Simulation summary

crystal, symmetry, case, functional, remark, result, observed
In3Cu3Ag4, Amm2, -, PW91, -, density of states N(E) averaged over approximately EF ± 0.2 eV 0.276 states/eV per atom, -
monoclinic potassium hexabromostannate, -, -1.5% (001) biaxial strain, SevenNet-l3i5 (machine-learned potential), -, volume 36 A^3/atom, -
Al2RuCo, P4/mmm, -, r2SCAN, -, volume 12 A^3/atom, -
rock-salt indium phosphide, Fm-3m, -, r2SCAN, -, volume 21 A^3/atom, InP (F-43m): volume = 25.03 Å³/atom (diffraction)
MgNb2O6 (magnesium niobate), Cmmm, -, MACE-MPA-0 (machine-learned potential), -, lowest zone-center optical phonon frequency (negative if imaginary) -122.8 cm^-1, -
Ga4VNbSc2Sb4, C222, -, PET-OMat-S (machine-learned potential), without LO-TO splitting, highest phonon wavenumber at q = 0 (without LO–TO splitting) 255 cm^-1, -
Bi2AlTl, P4/mmm, -, PET-OMAD-S (machine-learned potential), without LO-TO splitting, highest phonon wavenumber at q = 0 (without LO–TO splitting) 105 cm^-1, -
PbSb, P6/mmm, -, PBEsol, -, volume 29 A^3/atom, -
VO (vanadium monoxide), R-3m, -1% uniaxial strain parallel to [0001], PBE, -, average strain perpendicular to the loading direction 0.191 %, -
ZnSnS2, P-6m2, -, PET-MAD-S 1.6 (machine-learned potential), doubtful: it includes the strain energy of another functional's geometry, E_f -0.6 eV/atom, -
BaSr2Ti3O9, Cmmm, -1% biaxial strain in the (001) plane, MACE-MPA-0 (machine-learned potential), -, volume 12 A^3/atom, -
Y2Sc3N5, I4/mmm, -, MACE-MPA-0 (machine-learned potential), -, GH 142.4 GPa; VRH Young's modulus 338.5 GPa; c11 380.2 GPa; c12 75.84 GPa; c13 92.70 GPa; c33 349.4 GPa, -